DFT results

Crystal & Space group & Method & Atomic volume [Å³ per atom] & lab value \\
\hline
LaAl2Ge2 & P-3m1 & DFT-r2SCAN & 22 & volume = 22.43 Å³/atom (diffraction) \\
Hf-Ti-Ta compound HfTi$_4$Ta & #191 & DFT-r2SCAN & 18 & - \\
thorium beryllium aluminum silicide (Th$_2$BeAl$_2$Si) & #44 & DFT-r2SCAN & 21 & - \\
PdAuBe & P4/mmm & DFT-r2SCAN & 13 & - \\
sodium silver tungsten oxide (NaAgWO$_4$) & #4 & DFT-r2SCAN & 15 & - \\
TlSbS2 & Cm & r2SCAN+rVV10 & 25 & TlSbS2 (P-1): volume = 26.66 Å³/atom (diffraction) \\
HgIn2Te4 & I-42m & r2SCAN+rVV10 & 35 & HgIn2Te4 (I-4): volume = 33.81 Å³/atom (diffraction) \\
GaCu$_3$Te$_2$I$_2$ & #115 & r2SCAN+rVV10 & 27 & - \\